Calculated properties

Within GGA-PBE, Ca₂Be(N₃)N₂ (#166) is found to have a crystal density of 2.05 g/cm3, a signed distance to the hull of all other phases (positive above) of 256 meV per atom, an atomization energy per atom of 4.60 eV/atom and a density of states at the Fermi energy of 0.15 per eV per atom. Within GGA-PBE, TaS₂ (tantalum disulfide) (#194) (spin polarisation off) is found to have an average volume per atom of 22.6 Å³/atom. Experimentally, TaS2 (P63/mmc) has a volume of 19.18 Å³/atom (diffraction). Within r²SCAN+U, MnO₃ (manganese(VI) oxide) (#123) is found to have a largest atom-resolved magnetic moment of 2.10 μ_B, a magnetization of 0.00 T, an absolute value of the spin polarization at EF of 0.0 % and a min(E_non-FM) − EFM of -23 meV per magnetic atom. Within DD-RSH-CAM with spin-orbit coupling, delafossite LuAgO₂ is found to have a calculated bandgap energy of 4.38 eV.